[HSE06+D3] tin monosulfide (#62): calculated band-gap energy = 0.93 eV; vs experiment: band gap 1.16 eV (orthorhombic (GeS-type, Pnma), single crystal, 20 K, x-polarised optical absorption)
[r2SCAN+rVV10] LaGaSi (#109): enthalpy of formation = -0.83 eV per atom
[r²SCAN] Sr₂Bi (#139): ρ = 5.38 g/cm3, decomposition energy (negative if stable) = 24 meV/atom, E_coh per atom = 2.90 eV per atom, density of states at the Fermi level = 0.30 per eV per atom; vs experiment: density 5.75 g/cm³ (La2Sb type, X-ray diffraction)
[r2SCAN+U+rVV10] Na3CuF6 (R-3), (01-12) surface: IP = 7.63 eV
[r²SCAN] Sm₄Cu₅P₇ (103) (#121) (remark: perhaps lowered by a distortion): surface formation energy = 1.01 J/m2
[HSE] monoclinic rubidium tantalate (#12): net magnetic moment μ = 0.00 μB per atom
[HSE06+D3] layered α-lithium aluminate: net magnetic moment μ = 0.00 μB per atom
[r²SCAN] MnPd15Se32 (P-1), (-111) surface: WF = 5.20 eV
[r2SCAN+D4] molybdenite (molybdenum disulfide) (#194): calculated monolayer E_g,dir − E_g = 0.06 eV, ionisation energy of a free-standing layer = 6.12 eV, vacuum-level shift from one side of a freestanding layer to the other = 0.00 eV, calculated band gap increase from bulk to freestanding monolayer = 0.69 eV, areal magnetization of an isolated monolayer = 0 μB per nm²
[r²SCAN] double perovskite La₂MgGeO₆: calculated band-gap energy = 4.88 eV
[r²SCAN] nickel germanate (310) (#227): surface formation energy = 1.85 J/m2
[r²SCAN] RaGe₄O₉ (#150): enthalpy of formation = -2.08 eV per atom
[r²SCAN] Gd3InSi (I4/mcm): V/N = 26.8 Å³ per atom
[DD-r2SCANH with spin-orbit coupling] Cu₂B₂Se₃S (#5): calculated band-gap energy = 2.36 eV
[GW (G0W0 from r2SCAN)] Y₆MoO₁₂ (#148), start: r²SCAN: calculated band-gap energy = 4.30 eV
[r²SCAN] Cu₂Au₅In (001) (#139): WF = 4.69 eV
[r2SCANh] Zn₈Al₁₅CrO₃₂ (#166) (remark: the magnetic order is undecided): net magnetic moment μ = 0.05 μB per atom
[r²SCAN] CaNi₂Si₃ (#12): bulk modulus K = 126 GPa
[r2SCAN+rVV10] InSe2 (C2/m): rigidity modulus = 15 GPa, Young's modulus (Y) = 39 GPa
[r2SCAN+D4] Mo₂TeSe₃ (011̄1) (#156) (remark: may be polar): surface formation energy = 1.06 J/m2
[RPBE] Fe₃Sn₇ (100) (#229) (remark: relaxed again into space group I4/mmm): E_ad of O using RPBE = 0.71 eV, adsorption energy of CO calculated with the RPBE functional = -1.68 eV, E_ads(O) − E_ads(CO) (RPBE) = 2.39 eV
[r2SCAN+rVV10] Cd₃ZnSe₄ (#215): ionisation energy of a hydrogen-like donor = 14.7 meV, donor Bohr radius = 49.6 angstrom, static relative permittivity ε_r screening a point charge = 9.8
[RPBE] NdCo₂As₂ (103) (#139): E_ad of O using RPBE = 0.04 eV
[r²SCAN] CrSn₇O₁₆ (111̄) (#71) (remark: may be polar): surface formation energy = 1.37 J/m2
[r²SCAN] TmNb₂Fe₉ (#166): enthalpy of formation = -0.04 eV per atom
[r²SCAN] NbNi₂B₂ (110) (#139): surface formation energy = 2.95 J/m2
[r²SCAN] Ba₁₂V₄O₁₉ (#12) (remark: the magnetic order is undecided): maximum local magnetic moment = 0.85 μ_B, μ_0M = 0.07 T, magnitude of the spin polarization at the Fermi level = 100 %, energy advantage of parallel spin alignment over the best alternative arrangement = 1 meV per magnetic atom
[r²SCAN] Hf₅Al₂C₃ (#166): bulk modulus K = 156 GPa
[HSE] Na₇Al₂Sb₅ (#11): calculated smallest direct band-gap energy E_g,dir = 0.92 eV
[GGA-PBEsol] V6C5 (P3112): ρ = 5.82 g/cm3, decomposition energy (negative if stable) = -26 meV/atom, density of states at the Fermi level = 0.50 per eV per atom
[r2SCAN+rVV10] In₂Sn₅Bi₂ (100) (#12) (remark: perhaps lowered by a distortion): surface formation energy = 0.28 J/m2
[HSE] AgGeSiP3 (Cm): calculated smallest direct band-gap energy E_g,dir = 0.41 eV, calculated fundamental gap including spin–orbit effects = 0.33 eV, ρ = 4.15 g/cm3, decomposition energy (negative if stable) = 32 meV/atom